Simulation summary

Formula; Symmetry; System; Method; Remark; Result; experiment
orthorhombic MgNbSc2; Pmm2, orthorhombic; pressurized to 8 GPa; GGA-PBE; doubtful: the average over energy may be far from the value at the Fermi level itself, and can even change the other way; electronic density of states near the Fermi level (within about 0.2 eV) 1.131 states/eV per atom; -
monoclinic Co3Ni2Si10; C2/m, monoclinic; -; PET-OMat-S (machine-learned potential); -; heat of formation -0.43 eV/atom; -
MoTe2; -; sheet, +0.5% biaxial strain in its plane; GGA-PBE; -; "strain energy Es 0.628 meV/atom; avg. in-plane σ2D (tension > 0) 0.519 N/m"; -
cubic zinc telluride; F-43m, cubic; biaxially strained by +1.5% in the (110) plane; WC; -; "strain energy Es 3.667 meV/atom; average in-plane stress (tensile positive) 1.318 GPa"; -
trigonal SnSi2; P-3m1, trigonal; -; LAK; -; heat of formation 0.27 eV/atom; -
cubic Ta2MoHg; Fm-3m, cubic; pressurized to 12 GPa; LDA; -; lowest zone-centre optic mode frequency (negative when imaginary) 132.2 1/cm; -
cubic Ru3HgC; Pm-3m, cubic; cell parameters taken from Fe3HgC; GGA-PBE; -; calculated bandgap 0.00 eV; -
orthorhombic FeNiB2; Pmn21, orthorhombic; biaxially strained by +1% in the (001) plane; GGA-PBEsol; -; "lattice parameter a 3.101 angstrom; unit-cell parameter b 5.147 angstrom; lattice constant c 3.900 angstrom; density 7.264 g/cm3; mean nearest-neighbor separation 1.960 angstrom; shortest Ni–neighbor distance in the first coordination shell 2.095 angstrom"; -
V2O2Se; I41md; at 4.5 GPa; GGA-PBEsol; doubtful; maximum local spin moment 0.000 μB; -
wurtzite silicon carbide; -; -; PET-MAD-S 1.6+D3(BJ) (machine-learned potential); -; average volume per atom 10.3 Å³ per atom; volume = 10.34 Å³/atom (diffraction)
tetragonal Sr3Ti2SnO9; P4/mmm, tetragonal; -; GGA-PBE; -; average electron effective mass 0.64 m0; -
hexagonal diruthenium phosphide; P-62m, hexagonal; -; GGA-PBE; -; calculated bandgap 0.00 eV; -
TaSbO5; Pm; -; GGA-PBEsol; doubtful: it includes the strain energy of another functional's geometry; heat of formation -2.06 eV/atom; -
tetragonal lanthanum copper oxysulfide; P4/nmm, tetragonal; uniaxial strain ∥ [110]: +3%; HSEsol; -; calculated smallest direct gap 2.767 eV; unstrained LaCuOS (tetragonal, P4/nmm): band gap = 3.14 eV (direct)
chalcopyrite copper aluminum disulfide; -; uniaxial strain ∥ [001]: +2%, transverse dimensions constant; GGA-PBE; -; "mean nearest-neighbor separation 2.310 angstrom; shortest Al–neighbor distance in the first coordination shell 2.298 angstrom; maximum first-shell Al–neighbour separation r_max 2.298 angstrom"; -
monoclinic In8N5Sb3; Pm, monoclinic; -; GGA-PBE; -; ⟨d⟩ from the N site to its 4 NNs 2.273 angstrom; -
cubic NbRu2Al; Fm-3m, cubic; pressurized to 3 GPa; GGA-PBEsol; -; "lattice parameter a 6.099 angstrom; density 9.429 g/cm3; mean nearest-neighbor separation 2.641 angstrom; shortest Ru–neighbor distance in the first coordination shell 2.641 angstrom; maximum first-shell Ru–neighbour separation r_max 2.641 angstrom; volumetric change -1.157 %"; NbRu2Al (Fm-3m) at ambient pressure: a = 6.15 Å (295 K, powder X-ray diffraction)
monoclinic HfTa3C4; C2/m, monoclinic; biaxially strained by -1% in the (100) plane; GGA-PBEsol; -; average volume per atom 11.1 Å³ per atom; -
Pt5NiGe3Si; Amm2; -; r²SCAN; -; calculated bandgap 0.00 eV; -
tetragonal Na2TaBiO6; P4/mmm, tetragonal; uniaxial strain ∥ [100]: +2%, transverse dimensions constant; MACE-MPA-0 (machine-learned potential); -; "strain energy Es 4.873 meV/atom; tension-positive uniaxial stress 5.485 GPa"; -
rhombohedral Pb2Si3C2Ge3; R3m, rhombohedral; -; r²SCAN; -; electronic density of states near the Fermi level (within about 0.2 eV) 0.181 states/eV per atom; -
Na2FeVF7; Ima2; -; PBE+U; -; net magnetic moment μ 0.18 μB per atom; -
tetragonal In2AlSbAs2; I-4m2, tetragonal; biaxially strained by -3% in the (001) plane; LDA; -; "strain energy Es 13.28 meV/atom; average in-plane stress (tensile positive) -2.648 GPa"; -
tetragonal Gd2TiAlO6; P4/mmm, tetragonal; -; GGA-PBEsol; -; "lattice parameter a 5.345 angstrom; lattice constant c 3.805 angstrom; density 7.415 g/cm3; mean nearest-neighbor separation 2.029 angstrom"; -
rhombohedral AuVO2; R-3m, rhombohedral; -; PW91; doubtful: it relaxed to a cell whose proportions differ from the given one's by over 8%; heat of formation -1.68 eV/atom; -
diamond-cubic germanium; Fd-3m, cubic; -; r²SCAN; -; average volume per atom 22.9 Å³ per atom; volume = 22.63 Å³/atom (diffraction)
β-tellurium trioxide; -; -; GW (G0W0 from PBE); -; calculated smallest direct gap 2.466 eV; -
tetragonal Sr2ZrTiO6; P4/mcc, tetragonal; biaxially strained by +2% in the (001) plane; GGA-PBEsol; -; lattice strain perpendicular to the (001) planes -1.115 %; -
cubic PdAg2Sn; Fm-3m, cubic; -; LDA; -; "electronic density of states near the Fermi level (within about 0.2 eV) 0.350 states/eV per atom; mean carrier speed at the Fermi energy 9.207 10⁵ m/s"; -
quadruple perovskite calcium copper ruthenate; -; -; GGA-PBEsol; doubtful: it includes the strain energy of another functional's geometry; heat of formation -1.12 eV/atom; -
antimony trisulfide; -; nanosheet, under an in-plane biaxial strain of +2.4%; revPBE+D3(BJ); -; calculated smallest direct gap 1.368 eV; -
orthorhombic ordered Hf0.25Zr0.75O2; Pmmm, orthorhombic; pressurized to 3 GPa; optB86b-vdW; -; calculated bandgap 3.40 eV; -